mBEEF run on tetragonal SrCuGaSi2(100) surface in No. 119, 8.5-Å-thick slab finished: density of states within about 0.2 eV of the Fermi level = 0.411 states/eV per atom
DFT-r2SCAN run on YScPd2, slab cut parallel to the (110) plane, thickness ≈ 7 Å, Pt substituted for the outermost Pd finished: density of states within about 0.2 eV of the Fermi level = 0.637 states/eV per atom
DFT-HSE06 run on orthorhombic Sb4SiSe4S4 in No. 44 finished: volume = 27.5 Å³/atom
DFT-PBEsol run on h-tungstic oxide in No. 193, neutral W vacancy, 24-atom simulation cell (remark: doubtful: the moment doesn't fit the electron count, so bands are partly filled on this k-mesh) finished: calculated widest gap near the Fermi level = 1.053 eV, calculated gap between filled and empty levels = 0.000 eV; vs experiment: undoped WO3 (phase not stated): band gap = 2.8 eV (indirect, approximate)
r2SCAN+D4 run on LiAgAl2Se4 in I-4, neutral Se vacancy, 32-atom cell finished: calculated widest gap near the Fermi level = 2.534 eV, calculated gap between filled and empty levels = 2.534 eV
PET-OMat-S (machine-learned potential) run on Fe6In2SnPb3 in Imm2 (remark: not the ground state) finished: shear modulus (Hill average) = 41.97 GPa, Young's modulus (Hill average) = 105.2 GPa, highest zone-centre vibration of the computed cell = 228.9 cm⁻¹, energy of mixing from Fe3InSn2 and Fe3InPb2 in the P6/mmm structure = 4.23 meV/atom, Poisson's ratio (Hill average) = 0.253, longitudinal speed of sound in a polycrystal = 3.680 km/s
WC run on monoclinic Ga3P2As in No. 12, neutral Ga vacancy (next to 1 Ga and 3 P), 36-atom supercell, referenced to the pure elements (remark: doubtful: it includes the strain energy of another functional's geometry) finished: formation energy = 2.91 eV
DFT-HSE06 run on W3MoC4, slab cut parallel to the (100) plane, approximately 7 Å in thickness, {11-20}-oriented in the parent hexagonal frame, niobium in place of the outermost molybdenum finished: calculated band gap = 0.00 eV
DFT-PBEsol run on monoclinic CsNbP2O8 in No. 12 finished: calculated widest gap near the Fermi level = 2.801 eV, calculated gap between filled and empty levels = 2.801 eV
rVV10 run on monoclinic PbMn2Br6 in No. 12 finished: lowest optical phonon at the zone centre (negative if imaginary) = 24.66 cm⁻¹
DFT-r2SCAN run on triclinic YZrSe3 in No. 2, neutral Zr vacancy, 30-atom simulation cell finished: mean outward shift of the defect site's first shell of neighbours = 0.044 Å, largest shift of a host atom = 0.285 Å
MS1 run on TaCr2 in Fd-3m, Cu substituting for Ta, 1 in 8 finished: density of states within about 0.4 eV of the Fermi level = 0.762 states/eV per atom
r2SCAN+SOC run on monoclinic Pt5Cu7(010) surface in No. 12, 12.1-Å-thick slab (remark: doubtful: it includes the strain energy of another functional's geometry) finished: surface energy = 1.79 J/m2
DFT-HSE06 run on LuScB2O6 in R-3, neutral O vacancy, 40-atom cell, from the pure elements (remark: doubtful: it includes the strain energy of another functional's geometry) finished: formation energy = 6.76 eV
DFT-r2SCAN run on monoclinic Sb3Te2Se2 in No. 12, S atom occupying a Te lattice site, with 12.5% sulfur (remark: doubtful: the cells may differ in a second way, such as a distortion that only some of them made, so their differences needn't come from the stated change) finished: density of states within about 0.4 eV of the Fermi level = 0.318 states/eV per atom
optB88-vdW run on α-elemental tin, Nb at a substitutional site, with 12.5% niobium finished: density of states within about 0.4 eV of the Fermi level = 0.607 states/eV per atom
vdW-DF-cx run on C40 TiSi2 in P6222 finished: calculated band gap = 0.00 eV; vs experiment: TiSi2 (Fddd): band gap = 0 eV (a metal, no gap)
PET-OMat-S (machine-learned potential) run on cubic Cs2NaAsBr6 in No. 225, neutral Br interstitial, 30-atom supercell, referenced to the pure elements finished: formation energy = 0.91 eV
DFT-PBEsol run on tetragonal Ba2Cd(110) surface in No. 139, 11.9-Å-thick slab finished: density of states within about 0.2 eV of the Fermi level = 1.104 states/eV per atom
PET-OMat-S (machine-learned potential) run on K4LiCuAsSb in Cm finished: volume = 32.1 Å³/atom
DD-RSH-CAM run on monoclinic ScMnF5 in No. 15, neutral interstitial Cu atom, 28-atom simulation cell finished: calculated widest gap near the Fermi level = 3.869 eV, calculated gap between filled and empty levels = 3.869 eV, net spin moment of the cell = 19 μB, largest spin moment on one atom = 4.518 μB
DFT-HSE06 run on monoclinic Sn6GaGe8C3 in No. 8, closely spaced dopants (remark: doubtful: it includes the strain energy of another functional's geometry) finished: interaction energy of the pair (negative for attraction) = 0.025 eV
DFT-r2SCAN run on tetragonal Ba8Mg in No. 139 finished: lattice constant a = 14.55 Å, lattice constant c = 5.005 Å, density = 3.521 g/cm³, mean distance to the nearest neighbour = 4.073 Å, mean distance from Ba to its 14 nearest neighbours = 4.553 Å
DFT-HSE06 run on Au3Ag2Sn3 in P63/mcm finished: calculated band gap = 0.00 eV
DFT-r2SCAN run on hexagonal YNb2B6 in No. 191 finished: density of states within about 0.2 eV of the Fermi level = 0.226 states/eV per atom
MS0 run on AlB2-type zirconium boride, Mg atom occupying a Zr lattice site, 1 in every 8 substituted (remark: doubtful: it includes the strain energy of another functional's geometry) finished: substitution energy = 2.95 eV
DFT-PBEsol run on orthorhombic La2RuFeSi4 in No. 38 finished: volume = 18.1 Å³/atom
TM run on rhombohedral Zr2V3Ir in No. 166, Mn atom occupying a vanadium lattice site, 1 in every 12 substituted (remark: doubtful: it includes the strain energy of another functional's geometry) finished: substitution energy = 0.04 eV
r2SCAN+D3(BJ) run on monoclinic Hf3ZrS2Se6 in No. 6, isolated sheet, 1-layer finished: electron affinity = 5.05 eV
r2SCAN+SOC run on cubic K2MnH6 in No. 225 finished: net magnetic moment = 0.33 μB/atom
DFT-r2SCAN run on Ti6Ge2Si in P31m finished: density of states within about 0.4 eV of the Fermi level = 0.631 states/eV per atom
BEEF-vdW run on VMnFeGa in F-43m, (110) surface, 6.0 Å film (remark: doubtful) finished: work function = 4.72 eV